Simulation summary

PBE predicts that Ge2 Si1 Ta1 [P3m1, trigonal] has an average DOS within approximately ±0.4 eV of the Fermi level of 0.584 states/eV per atom. RPBE predicts that C3 Ge3 Nb1 Si5 [P3m1, trigonal] has an average DOS within approximately ±0.4 eV of the Fermi level of 0.292 states/eV per atom. GFN1-xTB (tight binding) gives W2MoVS8 [Pmm2] (+1% uniaxial strain along [001]) an average DOS within approximately ±0.4 eV of the Fermi level of 0.436 states/eV per atom, a strain energy per atom of 0.802 meV/atom and a σ_uniaxial (tensile > 0) of 1.477 GPa. PBE+D3(BJ) gives YVSe2Te2 [P-6m2] an average DOS within approximately ±0.4 eV of the Fermi level of 0.701 states/eV per atom and a maximum atom-resolved spin moment of 1.554 μ_B. PBE gives C4 Ta1 Ti1 V2 [P2/c, monoclinic] an average DOS within approximately ±0.4 eV of the Fermi level of 0.427 states/eV per atom. r2SCAN predicts that Fe4AsP [P21/m] (spins ferromagnetic) has an average DOS within approximately ±0.4 eV of the Fermi level of 0.856 states/eV per atom, a spin polarization ratio near the Fermi energy of -39.78 % and a maximum atom-resolved spin moment of 2.727 μ_B. PBE+D2 predicts that Co2 O1 S1 [P-4m2, tetragonal] (no spin) has an average DOS within approximately ±0.4 eV of the Fermi level of 1.223 states/eV per atom. optB88-vdW gives Hf1 N3 Zr2 [C2/m, monoclinic] an average DOS within approximately ±0.4 eV of the Fermi level of 0.313 states/eV per atom. PBEsol predicts that C5 Nb2 Ta8 [C2/m, monoclinic] (+1.5% uniaxial strain along [100]) has an average DOS within approximately ±0.4 eV of the Fermi level of 0.329 states/eV per atom, a strain energy per atom of 4.050 meV/atom and a σ_uniaxial (tensile > 0) of 6.130 GPa. PBE+D3(BJ) gives Mo2 S8 V1 W1 [Imm2, orthorhombic] (+0.75% shear strain between [001] and [010]) an average DOS within approximately ±0.4 eV of the Fermi level of 0.235 states/eV per atom, a strain energy per atom of 0.056 meV/atom and a τ of 0.138 GPa. WC gives Cu7 In4 Pd1 [P-3m1, trigonal] (+1% uniaxial strain along [11-20]) an average DOS within approximately ±0.4 eV of the Fermi level of 0.230 states/eV per atom. PBEsol gives Fe2 Mn1 Ni5 Pt4 [P4mm, tetragonal] (+1.5% uniaxial strain along [001]) an average DOS within approximately ±0.4 eV of the Fermi level of 0.898 states/eV per atom, a spin polarization ratio near the Fermi energy of -33.63 %, a maximum atom-resolved spin moment of 3.445 μ_B, a strain energy per atom of 1.475 meV/atom and a σ_uniaxial (tensile > 0) of 2.615 GPa. LDA gives cobalt digermanide (CoGe2) [Cmce, orthorhombic] an average DOS within approximately ±0.4 eV of the Fermi level of 0.458 states/eV per atom. As measured, PdMnSb (F-43m) has an ordered moment of 3.95 μB (for Mn, XMCD sum rules). PBE predicts that PdMnSb [I-4m2] (remark: not the ground state) has an average DOS within approximately ±0.4 eV of the Fermi level of 0.462 states/eV per atom and a maximum atom-resolved spin moment of 4.000 μ_B. PBE gives Al5 Ta1 [R-3c, rhombohedral] (+1.5% uniaxial strain along [0001]) an average DOS within approximately ±0.4 eV of the Fermi level of 0.293 states/eV per atom and a σ_uniaxial (tensile > 0) of 3.342 GPa. r2SCAN gives C3 Nb2 Ta1 [P-6m2, hexagonal] (+2.4% biaxial strain in the (0001) plane) an average DOS within approximately ±0.4 eV of the Fermi level of 0.423 states/eV per atom.